Calculated properties

[MACE-MPA-0 (machine-learned potential)] ordered RuSn0.25Si0.75 (R3): average volume per atom = 14.4 Å³/atom
[PET-OMat-S (machine-learned potential)] Mg2PCl (P-6m2): average volume per atom = 22.9 Å³/atom
[AM05] KCaZrTaO6 (F-43m): average volume per atom = 13.2 Å³/atom
[rVV10] In3GaSe3S (P3m1): average volume per atom = 28.7 Å³/atom
[MACE-MPA-0 (machine-learned potential)] ScZnInO4 (R3m), +1.5% biaxial strain in the (11-20) plane: average volume per atom = 13.3 Å³/atom
[LDA] Ga7Sb2As5 (R3m): average volume per atom = 24.0 Å³/atom
[RPBE] LiAg2 (P-62m), -2.4% uniaxial strain along [1-100]: average volume per atom = 17.0 Å³/atom
[PBEsol] titanium monosilicide (Cmmm), -3% biaxial strain in the (001) plane: average volume per atom = 13.6 Å³/atom
[PET-OMat-S (machine-learned potential)] InGa2As3 (Imm2), at 1 GPa: average volume per atom = 25.2 Å³/atom
[PET-OMat-S (machine-learned potential)] V2GeO4F2 (Pnma): average volume per atom = 12.1 Å³/atom [lab value: volume 11.33 Å³/atom (diffraction)]
[LDA] Ga4TeSe2S (P3m1): average volume per atom = 24.0 Å³/atom
[PBE] beta-GaAlO3 (C2/m): average volume per atom = 10.4 Å³/atom
[BLYP] Sc2In2GaN5 (R3m), +0.75% biaxial strain in the (0001) plane: average volume per atom = 12.5 Å³/atom
[PBE] magnesium telluride (Fm-3m): average volume per atom = 27.5 Å³/atom [lab value: MgTe (P63mc): volume 32.42 Å³/atom (diffraction)]
[WC] Ti3AlC (Pm-3m): average volume per atom = 14.2 Å³/atom
[Stillinger-Weber (force field)] 8H-zinc(II) sulfide: average volume per atom = 19.7 Å³/atom [lab value: volume 19.71 Å³/atom (8-layer polytype, diffraction)]
[PBE] HfTaNbN3 (Cm): average volume per atom = 11.0 Å³/atom
[PET-OMAD-S (machine-learned potential)] TaSi5C6 (P3m1): average volume per atom = 11.0 Å³/atom
[PET-MAD-S 1.6 (machine-learned potential)] dicopper oxide (Pn-3m), -3% uniaxial strain along [111]: average volume per atom = 12.7 Å³/atom [lab value: unstrained Cu2O (Pn-3m): volume 12.96 Å³/atom (diffraction)]
[MACE-MPA-0 (machine-learned potential)] TlTe (I4/mcm), -1% biaxial strain in the (100) plane: average volume per atom = 34.5 Å³/atom [lab value: unstrained TlTe (I4/mcm): volume 32.37 Å³/atom (diffraction)]
[PBEsol] ordered Mg0.75Zn0.25O (Cmmm): average volume per atom = 9.4 Å³/atom
[PBE+U] EuVSi3 (P63/mmc): average volume per atom = 17.8 Å³/atom
[PBEsol] MgHgSeTe (R3m): average volume per atom = 30.8 Å³/atom
[PBEsol] rock salt rubidium bromide (Fm-3m), -1% uniaxial strain along [001]: average volume per atom = 40.1 Å³/atom [lab value: unstrained RbBr (Fm-3m): volume 40.65 Å³/atom (diffraction)]
[PBE] AlPtCu2 (P2/m): average volume per atom = 13.6 Å³/atom
[PET-OMat-S (machine-learned potential)] NiCuIn3 (P3m1), -1.5% uniaxial strain along [1-100]: average volume per atom = 18.8 Å³/atom
[PET-OMAD-S (machine-learned potential)] WTeReO9 (P3m1): average volume per atom = 14.5 Å³/atom
[PBE] Ga3PAsSb (P3m1): average volume per atom = 25.0 Å³/atom
[PET-OMat-S (machine-learned potential)] Si2CGe (Pm), +1.6% uniaxial strain along [001]: average volume per atom = 15.8 Å³/atom
[PBE] ScMn5Sn2C2 (I4/mmm): average volume per atom = 14.0 Å³/atom
[LDA] NbW2CN2 (P-6m2): average volume per atom = 10.2 Å³/atom
[PBE] GeBi2Se2Te2 (Imm2): average volume per atom = 32.6 Å³/atom